Simulation summary

[PET-OMat-S (machine-learned potential)] TaNb4VC3 (P3m1): bulk modulus B = 214 GPa
[GAM] CrCu2ScN (P4/mmm) (remark: doubtful: a reported test of magnetic order or of stability may not show what is said of it): highest spin magnetic moment among all atomic sites = 2.963 μB
[LDA] orthorhombic AgV3 (No. 65): volume = 13.5 Å3/atom
[GGA-PBEsol] scheelite-type LuVO4 (I41/a), at 5 GPa: volume = 10.9 Å3/atom; vs experiment: LuVO4 (I41/amd) at ambient pressure: volume 12.80 Å³/atom (298 K, diffraction)
[GGA-PBEsol] Nb2CrMn (Fm-3m), +2% uniaxial strain along [001], other dimensions held: lowest q = 0 optical phonon frequency ν_opt (minus sign if imaginary) = 219.1 cm-1
[r²SCAN] cubic NTi (No. 221) (remark: doubtful: two programs disagree under PBEsol): magnetic moment = 0.14 μB per atom
[OFR2] tetragonal HfN4Nb2Ta (No. 99): calculated electronic band gap = 0.00 eV
[PET-OMAD-S (machine-learned potential)] Ba2Cu3AgO4 (C2/m), +2% uniaxial strain along [010]: energy relative to the unstrained structure = 1.657 meV per atom, uniaxial stress (tension positive) = 1.615 GPa